Computed values

* tetragonal CaGaO (P4/nmm): SevenNet-l3i5 (machine-learned potential) Hill shear modulus 29.21 GPa, Hill-averaged Young's modulus 78.02 GPa, elastic constant C11 137.9 GPa, elastic constant C12 53.95 GPa, elastic constant C13 63.09 GPa, elastic constant C33 88.75 GPa
* trigonal NiCuRu (P3m1): PET-OMat-S (machine-learned potential) Hill shear modulus 92.00 GPa, Hill-averaged Young's modulus 239.0 GPa, elastic constant C11 361.2 GPa, elastic constant C12 138.4 GPa, elastic constant C13 112.9 GPa, elastic constant C33 335.8 GPa
* NbMoHfC (P-6m2): SevenNet-0 (machine-learned potential) Hill shear modulus 41.12 GPa, Hill-averaged Young's modulus 113.8 GPa, elastic constant C11 232.7 GPa, elastic constant C12 131.1 GPa, elastic constant C13 128.0 GPa, elastic constant C33 233.0 GPa
* ilmenite-type ZnTiO3 (R-3): PET-OMAD-S (machine-learned potential) Hill shear modulus 53.96 GPa, Hill-averaged Young's modulus 147.4 GPa, elastic constant C11 323.7 GPa, elastic constant C12 169.7 GPa, elastic constant C13 114.5 GPa, elastic constant C33 242.8 GPa
* cubic Ba3PbSe4 (Pm-3m): PET-OMAD-S (machine-learned potential) Hill shear modulus 20.54 GPa, Hill-averaged Young's modulus 52.55 GPa, frequency of the highest optical mode at Γ in the computed cell 129.1 cm^-1, VRH Poisson's ratio 0.279, longitudinal wave speed c_L in a polycrystal 3.412 km/s, v_t (polycrystal) 1.889 km/s
* tetragonal NaPb (P4/mmm): PET-OMAD-S (machine-learned potential) Hill shear modulus 12.59 GPa, Hill-averaged Young's modulus 32.45 GPa, elastic constant C11 48.44 GPa, elastic constant C12 18.18 GPa, elastic constant C13 18.07 GPa, elastic constant C33 30.85 GPa
* tetragonal TaIrRh2 (P4/mmm): PET-OMAD-S (machine-learned potential) Hill shear modulus 171.5 GPa, Hill-averaged Young's modulus 427.5 GPa, elastic constant C11 449.7 GPa, elastic constant C12 200.6 GPa, elastic constant C13 191.9 GPa, elastic constant C33 459.5 GPa
* trigonal ordered Ta0.5Nb0.5N (P-3m1): PET-MAD-S 1.6 (machine-learned potential) Hill shear modulus 183.9 GPa, Hill-averaged Young's modulus 446.9 GPa, elastic constant C11 501.7 GPa, elastic constant C12 189.2 GPa, elastic constant C13 91.56 GPa, elastic constant C33 602.4 GPa
* B3 BeSe, +1.2% uniaxial strain along [110]: DFT (PBEsol) Hill shear modulus 53.30 GPa, Hill-averaged Young's modulus 130.2 GPa, strain energy E_s 0.895 meV atom⁻¹, uniaxial tensile stress (negative in compression) 1.595 GPa, VRH Poisson's ratio 0.222
* wurtzite GaP (P63mc): DFT (PBEsol) Hill shear modulus 52.56 GPa, Hill-averaged Young's modulus 130.6 GPa, elastic constant C11 161.2 GPa, elastic constant C12 53.24 GPa, elastic constant C13 35.47 GPa [experimental value: GaP (F-43m): shear modulus 56.5 GPa, Young's modulus 140 GPa]
* tetragonal ordered Zn0.5Cd0.5Te (P-4m2): PET-OMAD-S (machine-learned potential) Hill shear modulus 18.10 GPa, Hill-averaged Young's modulus 47.55 GPa, frequency of the highest optical mode at Γ in the computed cell 173.5 cm^-1, mixing enthalpy with respect to F-43m CdTe and F-43m ZnTe 10.37 meV atom⁻¹, VRH Poisson's ratio 0.313, longitudinal wave speed c_L in a polycrystal 3.389 km/s
* In2AlN3 (P3m1): DFT (PBEsol) Hill shear modulus 64.08 GPa, Hill-averaged Young's modulus 168.6 GPa, elastic constant C11 251.2 GPa, elastic constant C12 102.2 GPa, elastic constant C13 88.95 GPa
* trigonal SrCd2Sb2 (P-3m1): PET-OMAD-S (machine-learned potential) Hill shear modulus 16.15 GPa, Hill-averaged Young's modulus 42.82 GPa, elastic constant C11 77.98 GPa, elastic constant C12 29.07 GPa, elastic constant C13 24.94 GPa, elastic constant C33 59.30 GPa
* AlB2N2P (I-4m2): SevenNet-0 (machine-learned potential) (remark: doubtful: it relaxed to a cell whose proportions differ from the given one's by over 8%) Hill shear modulus 83.35 GPa, Hill-averaged Young's modulus 218.8 GPa, elastic constant C11 321.8 GPa, elastic constant C12 83.04 GPa, elastic constant C13 150.8 GPa, elastic constant C33 356.1 GPa
* rutile GeO2, started as Pnnm: DFT (PBEsol) Hill shear modulus 131.1 GPa, Hill-averaged Young's modulus 330.3 GPa, elastic constant C11 289.4 GPa, elastic constant C12 172.0 GPa, elastic constant C13 167.5 GPa [experimental value: shear modulus 150 GPa (tetragonal), Young's modulus 378 GPa (tetragonal), C11 337.2 GPa (single crystal, ultrasonics), C12 188.2 GPa (rutile structure, 298 K), C13 187.4 GPa (rutile structure, 298 K)]
* hexagonal close-packed Lu: PET-OMAD-S (machine-learned potential) Hill shear modulus 27.16 GPa, Hill-averaged Young's modulus 68.44 GPa, elastic constant C11 88.36 GPa, elastic constant C12 31.78 GPa, elastic constant C13 22.33 GPa, elastic constant C33 98.36 GPa [experimental value: shear modulus 27.2 GPa (single crystal, Hill average of measured single-crystal constants), Young's modulus 68.4 GPa (hcp), C11 86.23 GPa (hcp, single crystal, 300 K), C12 32 GPa (single crystal), C13 28 GPa (hcp, single crystal, 300 K, adiabatic), C33 80.86 GPa (single crystal, ultrasonic)]